Computed values

CaLaPdAg (F-43m) / revTPSS / density of states within about 0.2 eV of the Fermi level: 0.642 states/eV per atom / mean Fermi velocity: 5.282 10⁵ m/s
wurtzite boron phosphide, -3.6% strain applied along the [0001] axis / MACE-MPA-0 (machine-learned potential) / energy relative to the unstrained cell: 17.06 meV/atom / uniaxial stress, positive in tension: -12.98 GPa
ordered Hf₀.₅Zr₁.₅Pd (P4mm) / rev-vdW-DF2 / calculated band gap: 0.00 eV
GeHfZr (P4/nmm) / GGA-PBEsol (remark: without LO-TO splitting) / top optical phonon: 263 cm⁻¹
Mg6TiO8 (Fm-3m) / r²SCAN+D3(BJ) / energy of formation: -3.09 eV per atom
hafnium disulfide (HfS₂) (Fd3̄m) / GGA-PBEsol (remark: without LO-TO splitting) / top optical phonon: 330 cm⁻¹ [lab value: HfS2 (P-3m1): highest zone-centre phonon = 338 cm⁻¹ (Raman at room temperature)]
Se₅TeTi₃ (P3m1) / DFT-LDA / density of states within about 0.2 eV of the Fermi level: 0.385 states/eV per atom
Ag₃AsS₂Te₂ (C2), constrained to the Ag₃SbS₂Te₂ lattice / r²SCAN / mean distance to the nearest neighbour: 2.488 Å / mean distance from the As site to its 2 nearest neighbours: 2.241 Å
Hg₅S₅TeZn (Cm), constrained to the Pb₅ZnS₅Te lattice / r²SCAN / mean distance to the nearest neighbour: 2.462 Å / mean distance from the Hg site to its first shell of neighbours: 2.863 Å
CN₃Nb₄ (P2/m) / HSE12 / density of states within about 0.2 eV of the Fermi level: 0.253 states/eV per atom
NaLi2Lu3S6 (C2/m) / GGA-PBEsol / energy of formation: -1.87 eV per atom
NbPd3 (Fmmm) / r²SCAN / density of states within about 0.4 eV of the Fermi level: 0.476 states/eV per atom
Al₃Ru₂Zn (Cmmm) / GGA-PBEsol / energy of formation: -0.51 eV per atom
Mg4SnSe2Te3 (R3m), +2% biaxial strain in the (0001) plane, other dimensions held / r²SCAN / lowest optical phonon at the zone centre (negative if imaginary): 41.49 cm⁻¹
CsH₂NaPd (I4mm) / GGA-PBEsol (remark: doubtful: two programs disagree under PBEsol) / mean electronic relative permittivity: 8.161 / long-wavelength refractive index (mean over directions): 2.857
Cr₅W₃ (P4/mmm) / GGA-PBEsol / elastic constant C33: 514.0 GPa / elastic constant C44: 104.1 GPa / Poisson's ratio (Hill average): 0.315 / longitudinal speed of sound in a polycrystal: 5.947 km/s / transverse speed of sound in a polycrystal: 3.094 km/s / elastic Debye temperature: 439.2 K
ordered Ta₀.₅Nb₀.₅Bi (Pmm2), biaxial ε_∥ = +2%, (010) plane / HISS / volume: 22.6 Å³ per atom
BiKSe₂ (R3m), under 3 GPa pressure / GW (G₀W₀@r²SCAN) / calculated band gap: 1.88 eV [lab value: BiKSe2 (R-3m) at ambient pressure: band gap = 1.09 eV (powder, diffuse reflectance)]
CrPtRh₂ (C2/m) / GAM (remark: doubtful) / volume: 14.5 Å³ per atom
SnGe2SeTe2 (P3m1) / DFT-LDA / lowest optical phonon at the zone centre (negative if imaginary): 60.94 cm⁻¹
Cu5Ag (P-6m2) / r²SCAN / density: 9.364 g/cm³ / mean distance to the nearest neighbour: 2.530 Å / lattice constant a: 2.627 Å / lattice constant c: 12.62 Å / mean distance from the Cu site to its 12 nearest neighbours: 2.595 Å
SiC (I212121), +1% biaxial strain in the (001) plane, other dimensions held / HSE / calculated smallest direct gap: 0.205 eV [lab value: unstrained SiC (cubic, F-43m): smallest direct gap = 6.0 eV (300 K)]
BeS₂Zn (Pmn2₁) / HSE / volume: 16.9 Å³ per atom
AgLuOS (Cmme) / GGA-PBEsol / energy of formation: -1.93 eV per atom
AgAl₂CuO₄ (P6̄m2) / r²SCAN (remark: without LO-TO splitting) / top optical phonon: 836 cm⁻¹
LaBiAl2O6 (R3) / r²SCAN / lattice constant a: 5.371 Å / lattice constant c: 13.15 Å / density: 7.547 g/cm³ / mean distance to the nearest neighbour: 1.999 Å / shortest distance from Al to its first shell of neighbours: 1.877 Å / longest distance from Al to its first shell of neighbours: 1.950 Å
Hg2ZnSe3 (Cm) / Stillinger-Weber (force field) / volume: 26.2 Å³ per atom
aluminum nitride (AlN) (F4̄3m) / evGW0@r²SCAN / calculated band gap: 5.24 eV [lab value: band gap = 5.34 eV (zincblende)]
TlInZnSiTe4 (I222), +1.5% uniaxial strain along [100], other dimensions held / HISS / calculated band gap: 0.73 eV
barium zincate (BaZnO₂) (Cmcm), biaxially strained by +2% in the (010) plane, cell otherwise fixed / r²SCAN / mean distance to the nearest neighbour: 2.195 Å / shortest distance from Zn to its first shell of neighbours: 1.982 Å / longest distance from Zn to its first shell of neighbours: 2.033 Å
OSY (Cmce) / PET-MAD-S 1.6+D3(BJ) (machine-learned potential) (remark: without LO-TO splitting) / top optical phonon: 575 cm⁻¹
AuZn3 (Pm-3m) / r²SCAN / volume: 14.8 Å³ per atom [lab value: AuZn3 (Pm-3n): volume = 15.43 Å³/atom (diffraction)]